How well do first-principles methods describe C10H18 (P21/c)?

Volume
- lab: 8.67 Å³/atom (150 K, diffraction)
- lab: 7.68 Å³/atom (100 K, diffraction)
- calculated, HSE06+D3: 7.401 Å³/atom
- calculated, r2SCAN+rVV10: 7.96 Å³/atom
- calculated, r2SCAN+D3(BJ): 7.268 Å³/atom
- calculated, PET-OMAD-S+D3(BJ) (machine-learned potential): 7.029 Å³/atom
- calculated, rVV10: 7.233 Å³/atom